DFT results

When O$_{N}$ in Ta$_{2}$N (space group P$\bar{3}$m1) (1 of 9 replaced) is calculated with DFT-PBEsol, the electronic density of states near the Fermi level (within about 0.4 eV) is 0.419 states/eV per atom.
When the (11-20) surface of NiAs-type CrTe (space group P63/mmc) (4.0 Å film) is calculated with DFT-PBEsol, the electronic density of states near the Fermi level (within about 0.4 eV) is 0.882 states/eV per atom, the spin polarization near E$_{F}$ is 26.63 % and the maximum local spin moment is 3.121 Bohr magnetons.
When neutral V$_{Si}$ (next to 2 Co, 2 Ni and 6 Si) in CoNi$_{3}$Si$_{8}$ (space group Cmmm) (supercell of 24 atoms) is calculated with DFT (r2SCAN), the electronic density of states near the Fermi level (within about 0.4 eV) is 0.243 states/eV per atom.
When neutral Al$_{Y}$ in Y$_{2}$Ni$_{8}$GaAl (space group Cmmm) (supercell of 36 atoms) is calculated with DFT-PBEsol, the electronic density of states near the Fermi level (within about 0.4 eV) is 0.691 states/eV per atom.
When P$_{Si}$ (site 8 of 8) in Si$_{8}$C$_{7}$Ge (space group Pm) (12.5% P doping) is calculated with rSCAN (remark: doubtful), the electronic density of states near the Fermi level (within about 0.4 eV) is 0.150 states/eV per atom.
When neutral Li$_{Rh}$ (14-fold site) in Li$_{2}$ZrRh$_{4}$Bi (space group R$\bar{3}$m) (supercell of 32 atoms) is calculated with DFT-PBEsol, the electronic density of states near the Fermi level (within about 0.4 eV) is 0.385 states/eV per atom.
We ran DFT (r2SCAN) on Hf$_{3}$Rh$_{3}$SiGe$_{2}$ (space group P$\bar{6}$) and found that its electronic density of states near the Fermi level (within about 0.4 eV) is 0.498 states/eV per atom.
We ran DFT-PBE on Ti substituting for Re in ReFe3 (space group P63/mmc) (16.7% Ti) and found that its electronic density of states near the Fermi level (within about 0.4 eV) is 1.171 states/eV per atom, its spin polarization near E$_{F}$ is -14.49 %, its net spin magnetisation per cell is 4.642 Bohr magnetons and its maximum local spin moment is 0.338 Bohr magnetons.
When Si$_{Al}$ in GaAl$_{2}$As$_{3}$ (space group Immm) (25% Si doping) is calculated with MS2, the electronic density of states near the Fermi level (within about 0.4 eV) is 0.368 states/eV per atom.
We ran DFT (LDA) on VMn$_{7}$N$_{2}$ (space group P4/mmm) (remark: doubtful) and found that its electronic density of states near the Fermi level (within about 0.4 eV) is 1.036 states/eV per atom, its spin polarization near E$_{F}$ is 23.18 % and its maximum local spin moment is 2.325 Bohr magnetons.
When fcc Ir (space group Fm-3m) is calculated with DFT (r2SCAN), the electronic density of states near the Fermi level (within about 0.4 eV) is 0.923 states/eV per atom, the G$_{Hill}$ is 237.0 GPa, the modulus of elasticity (Hill average) is 588.7 GPa, the C$_{11}$ is 638.4 GPa, the C$_{12}$ is 251.0 GPa and the C$_{44}$ is 271.2 GPa. In the lab, it shows a shear modulus of 200 GPa, a Young's modulus of 517 GPa (polycrystal, annealed), a C11 of 609 GPa, a C12 of 242 GPa (single crystal, 300 K) and a C44 of 256 GPa (single crystal, 300 K).
We ran DFT-PBE on neutral H$_{i}$ in MgHfB$_{4}$ (space group Pmmm) (supercell of 24 atoms) and found that its electronic density of states near the Fermi level (within about 0.4 eV) is 0.184 states/eV per atom.
When Ge$_{B}$ (next to 2 P and 2 Sb) in AlB$_{3}$P$_{2}$Sb$_{2}$ (space group Cmm2) (1 of 12 replaced) is calculated with DFT-PBEsol, the electronic density of states near the Fermi level (within about 0.4 eV) is 0.128 states/eV per atom.
We ran vdW-DF-cx on neutral H$_{i}$ in Cu$_{6}$GaSn (space group P$\bar{6}$m2) (supercell of 24 atoms) and found that its electronic density of states near the Fermi level (within about 0.4 eV) is 0.278 states/eV per atom.
When neutral V$_{N}$ (next to 4 Mo and 2 W) in WMoN$_{2}$ (space group Cmce) (supercell of 32 atoms) is calculated with DFT-PBE, the electronic density of states near the Fermi level (within about 0.4 eV) is 0.410 states/eV per atom.
We ran PBE+D3(BJ) on neutral V$_{Se}$ (site 3 of 3) in Ta$_{2}$W$_{2}$S$_{5}$Se$_{3}$ (space group Cm) (supercell of 24 atoms) and found that its electronic density of states near the Fermi level (within about 0.4 eV) is 0.386 states/eV per atom.